{"formula": "CrHf4N5", "sg": "I4/m", "xc": "HSE06 hybrid DFT", "magnetization M [Bohr magnetons per atom]": 0.33}
{"formula": "C54 TiSi2", "sg": "Fddd", "case": "+1.2% uniaxial strain along [010]", "xc": "DFT (PBE)", "strain energy Es [meV/atom]": 1.783, "uniaxial tensile stress (negative in compression) [GPa]": 3.486}
{"formula": "barium titanate", "sg": "C2221", "case": "(001) biaxial strain, ε = +1.6%", "xc": "DFT (PBEsol)", "maximum distance from Ba to its first-shell neighbors [Å]": 3.039, "ε⊥ (normal to the (001) plane) [%]": -0.688}
{"formula": "ClPZr", "sg": "P3m1", "case": "(0001) biaxial strain, ε = -0.8%", "xc": "GW (G₀W₀@PBE)", "computed Eg (direct) [eV]": 2.436}
{"formula": "Ga2N3Y", "sg": "Cm", "case": "P = 2.5 GPa", "xc": "HSE06@PBE", "computed bandgap [eV]": 2.42}
{"formula": "chalcopyrite copper gallium diselenide", "case": "[001] axis strained uniaxially by -0.5%", "xc": "DFT (PBEsol)", "average volume per atom [Å³/atom]": 21.4, "experimental value": "unstrained CuGaSe2 (I-42d): volume = 21.76 Å³/atom (293 K, diffraction)"}
{"formula": "CNTiW", "sg": "R3m", "case": "P = 6 GPa", "xc": "WC", "electronic density of states near the Fermi level (within about 0.2 eV) [states/eV per atom]": 0.332, "average vF [10⁵ m/s]": 6.346}
{"formula": "Mn", "sg": "Im-3m", "xc": "DFT (PBEsol)", "bulk modulus B [GPa]": 308, "experimental value": "Mn (cubic, I-43m): bulk modulus = 125 GPa (293 K, adiabatic)"}